{"formula": "Cs2TlRhF6", "sg": "Fm-3m", "xc": "DFT-r2SCAN", "mean atomic volume [Å³ per atom]": 20}
{"formula": "BaPoO3", "sg": "R-3c", "xc": "r²SCAN+rVV10", "calculated energy band gap [eV]": 0.0}
{"formula": "GaBiCl6", "sg": "P1", "xc": "r²SCAN+rVV10", "highest nuclear quadrupole resonance frequency of ²⁰⁹Bi [MHz]": 102.4}
{"formula": "chalcopyrite SnMgP2", "xc": "r²SCAN+rVV10 with independent particles and r²SCAN+rVV10's gap, at long wavelengths", "Δn(ω→0) in the IPA": 0.037, "n(0) (IPA)": 2.95}
{"formula": "Ta3Ca2Na2O10", "sg": "I4/mmm", "xc": "r²SCAN+rVV10", "mean atomic volume [Å³ per atom]": 13, "measured": "volume 12.73 Å³/atom (diffraction)"}
{"formula": "HfGe2Te5", "sg": "Cmcm", "xc": "r²SCAN+rVV10", "mean atomic volume [Å³ per atom]": 30}
{"formula": "Pd5Ti3", "sg": "P4/mmm", "xc": "DFT-r2SCAN", "photon-energy span of the hyperbolic band [eV]": 0.00, "C*": 3, "CIE L*": 76, "a*": -3, "CIELAB b*": 1, "smallest principal plasma frequency ħω_p [eV]": 2.69}
{"formula": "RbBa2Ge2Cl", "sg": "Cmmm", "xc": "DFT-r2SCAN", "mean atomic volume [Å³ per atom]": 35}
{"formula": "Co2LuSiC", "sg": "Cmcm", "xc": "r²SCAN+rVV10, for the best-conducting or the mean polarisation", "lowest plasmon energy (best-conducting or mean polarization) [eV]": 18.53}
{"formula": "CrCuF6", "sg": "R-3", "xc": "r²SCANh", "calculated minimum direct band gap [eV]": 1.54, "crystallographic density D_x [g/cm3]": 4.34}
{"formula": "Li3BaHg2", "sg": "P6/mmm", "xc": "DFT-PBEsol", "crystallographic density D_x [g/cm3]": 6.50, "total DOS at the Fermi energy [per eV per atom]": 0.42}
{"formula": "SnMoTi", "sg": "Cmcm", "xc": "DFT-r2SCAN", "crystallographic density D_x [g/cm3]": 8.23, "atomization energy per atom [eV per atom]": 4.65, "total DOS at the Fermi energy [per eV per atom]": 0.734}